First-principles data

Q: What does r2SCAN+D3(BJ) give for VNbMgO<sub>2</sub>F<sub>8</sub> in Cm (+3.6% [100] uniaxial strain, lateral dimensions fixed)?
A: The wavenumber of the lowest-lying optical phonon at the Brillouin zone centre (negative if imaginary) is 48.21 1/cm.

Task: estimate the PBEsol result for Au<sub>3</sub>MnS<sub>4</sub> in I-42m.
Answer: total magnetic moment per atom 0.25 μ_B/atom

Task: estimate the HSE03 result for Al<sub>2</sub>Zr<sub>3</sub>Sc in P-4m2 (same cell size and shape as ScZr<sub>3</sub>Sn<sub>2</sub>).
Answer: calculated band gap 0.00 eV

Q: What does HSE12s+SOC give for MoTaN<sub>2</sub> in Pmn2<sub>1</sub>?
A: The DOS near E<sub>F</sub> (about ±0.2 eV) is 0.345 states/eV per atom.

Q: What does PBEsol give for AuLaSi in P6<sub>3</sub>mc?
A: The ab-plane ρ × λ is 29.50 10⁻¹⁶ Ω m², the ρλ figure of merit for c-axis transport is 79.07 10⁻¹⁶ Ω m², the Voigt-Reuss-Hill Poisson ratio ν<sub>VRH</sub> is 0.299, the polycrystalline longitudinal elastic wave velocity v<sub>l</sub> is 4.148 km/s, the transverse elastic wave velocity in the polycrystal is 2.219 km/s and the θ<sub>D</sub> from elastic constants is 261.1 K.

Task: estimate the PBEsol result for NiHfAs in P6<sub>3</sub>/mmc.
Answer: volume per atom 15.3 A^3/atom

Q: What does HSE06 give for Cd3Se2Te in P3m1 (-1.5% biaxial strain in the (0001) plane)?
A: The wavenumber of the lowest-lying optical phonon at the Brillouin zone centre (negative if imaginary) is 19.85 1/cm.

Q: What does TASK give for ScTaO4 in I-4m2?
A: The calculated smallest direct gap is 4.155 eV.

Task: estimate the PBEsol result for hcp Co in P63/mmc (-1% uniaxial strain along [1-100]).
Answer: volume per atom 10.3 A^3/atom
Measurements on unstrained Co (P63/mmc) find a volume of 11.08 Å³/atom (diffraction).

Q: What does LDA+U give for FeInLa<sub>2</sub>O<sub>6</sub> in R-3 (remark: not the ground state)?
A: The total magnetic moment per atom is 0.50 μ_B/atom.

Q: What does WC give for Na2Cd2F4BrCl in I4mm?
A: The volume per atom is 19.8 A^3/atom.

Q: What does r2SCAN give for RbH<sub>2</sub>SeI in Pmma?
A: The lattice parameter a is 10.15 Å, the b lattice parameter is 5.323 Å, the lattice constant c is 6.256 Å, the volumetric mass density is 2.883 g cm⁻³, the average nearest-neighbor distance is 2.188 Å and the average bond length from Se to its 2 closest atoms is 1.480 Å.